According to PBE0, cubic Rb2TeBr6 has a theoretical bandgap of 3.3 eV. Experimentally, it has a band gap of 2.19 eV (experimental optical value tabulated in a review).
According to optB88-vdW, LuCoC2 in Amm2, #38 has an a of 3.435 Å, a b-axis length of 4.470 Å and a unit-cell parameter c of 5.958 Å. As measured, it has a = 3.421, b = 4.488, c = 5.989 Å (295 K, powder X-ray diffraction, on the paper's own axes).
According to revPBE+D3, hexagonal Laves phase YOs2 has a V/N of 18 Å^3/atom.
According to SCAN, chalcopyrite LiGaTe2 in I-42d has a V/N of 30 Å^3/atom.
According to RPBE, tetragonal Na3SbS4 in P-421c has a maximum phonon frequency at Γ with the non-analytical term correction of 377 cm-1.
According to an optimally tuned hybrid with spin-orbit coupling, K2CuNbS4 in Fddd, #70 (on the r2SCAN+rVV10 structure) has a theoretical bandgap of 3.7 eV.
At the r2SCAN0 level, B2 CoAl shows a spin magnetic moment of Co of 1.67 Bohr magnetons.
According to PBE0, NaYbS2 in R-3m has a theoretical bandgap of 3.0 eV. Measurements on it find a band gap of 2.7 eV (optical absorption).
At the r2SCAN meta-GGA level, Ba3Ta2Se9 in P21/c, #14 shows a theoretical bandgap of 1.6 eV. Experimentally, it has a band gap of 1.6 eV (monoclinic Ba3TM2Se9 type, powder, 298 K, UV-vis diffuse reflectance).
According to DFT (PBE), EuIrGe3 in I4mm, #107 (remark: in its own antiferromagnetic order) has a magnetization M of 0.0 μB per atom. In experiments on EuIrGe3 (I4mm), the saturation moment per atom is 1.4 μB (single crystal, in a saturating field, high-field magnetization).
According to BEEF-vdW, Cr3C2 in Pnma, #62 has an a of 5.484 Å, a b-axis length of 2.794 Å and a unit-cell parameter c of 11.466 Å. Experiment gives it a = 5.533, b = 2.829, c = 11.472 Å (diffraction, on the paper's own axes).
According to HSEsol, KEuGeS4 in P21 has a theoretical smallest direct gap of 1.01 eV. Experiment gives it a band gap of 1.71 eV (monoclinic).
According to revPBE, HfAu2 in I4/mmm, #139 has a formation enthalpy of -0.6 eV atom⁻¹.
At the revTPSS level, zinc-blende GaAs in F-43m shows a formation enthalpy of -0.3 eV atom⁻¹. As measured, GaAs (F-43m) has a formation enthalpy of -71 kJ/mol (298 K).
At the r2SCANh level, argyrodite Ag8GeS6 shows a V/N of 20 Å^3/atom. Experiment gives it a volume of 19.99 Å³/atom (diffraction).
According to RPBE, perovskite KNiF3 in Pm-3m has a V/N of 14 Å^3/atom.
At the r2SCAN0 level, LaSbS2Br2 in P21/c, #14 (on the r2SCAN+rVV10 structure) shows a theoretical smallest direct gap of 3.93 eV.
At the r2SCAN+rVV10 level, YbTe in Fm-3m, #225 (remark: the same as its TO mode, since it is a metal in this method) shows a zone-center LO phonon frequency of 123 cm-1. In the lab, YbTe (Fm-3m) shows a zone-centre LO phonon of 145 cm⁻¹ (IR).
According to r2SCAN+rVV10, NaBH4 in P42/nmc, #137 (remark: in the model cell's axes, which needn't be the real crystal's) has a C11 of 48.2 GPa, a C12 of 9.1 GPa, a C13 of 12.0 GPa, a C33 of 53.8 GPa, a C44 of 10.1 GPa and a C66 of 10.8 GPa.
At the r2SCANh level, trirutile-type NiTa2O6 shows a V/N of 11 Å^3/atom. In the lab, it shows a volume of 11.33 Å³/atom (diffraction).
At the QSGW with the vertex level, cubic BaSnO3 in Pm-3m, #221 (on the r2SCAN structure) shows a theoretical bandgap of 3.7 eV. In experiments on it, the band gap is 2.95 eV (cubic perovskite, single crystal, optical transmission).
At the rev-vdW-DF2 level, Ba3Sr2Ti5O15 in C2/m, #12 shows an a of 16.802 Å, a b-axis length of 5.606 Å, a unit-cell parameter c of 6.866 Å and a unit cell parameter beta of 105.80 °.
At the revPBE+D3 level, hercynite (FeAl2O4) (remark: D3 may have made this false) shows a C33 of 253 GPa, a C44 of 102 GPa and a C66 of 102 GPa. In experiments on FeAl2O4 (Fd-3m), the C44 is 133.5 GPa (single crystal, MHz ultrasonics).
According to r2SCAN+U, dolerophanite (Cu2O(SO4)) has a V/N of 12 Å^3/atom. When it is measured, the volume is 11.94 Å³/atom (diffraction).
At the BEEF-vdW level, CdCl2-type MnCl2 (remark: in its own antiferromagnetic order) shows a magnetization M of 0.0 μB per atom.
At the RPBE level, cubic perovskite CsSnCl3 shows a formation enthalpy of -1.4 eV atom⁻¹.
At the DFT (PBEsol) level, hexagonal InGaO3 in P63/mmc, #194 shows a V/N of 12 Å^3/atom. In the lab, it shows a volume of 11.42 Å³/atom (diffraction).
At the r2SCAN+D3 level, BaSO4 in Pnma, #62 shows a C33 of 116 GPa, a C44 of 7.9 GPa and a C66 of 27.7 GPa.
According to DFT (PBEsol), SmNbO4 in C2/c (remark: of the electrons alone, at long wavelengths) has a refraction index of 2.22 and an optical birefringence of 0.127.
At the BEEF-vdW level, monoclinic Cu2GeS3 shows an a of 6.543 Å, a b-axis length of 11.423 Å, a unit-cell parameter c of 6.580 Å and a unit cell parameter beta of 108.98 °. As measured, Cu2GeS3 (Cc) has a = 5.3 Å (on the paper's own axes).
At the revPBE+D3 level, CuCd(SeO3)2 in P21/c, #14 (remark: in its own antiferromagnetic order) shows a magnetization M of 0.0 μB per atom.
According to r2SCAN meta-GGA, monoclinic GaTe in C2/m (on the r2SCAN+rVV10 structure) has an optical dielectric constant of 8.66. In experiments on it, the electronic permittivity is 6.2.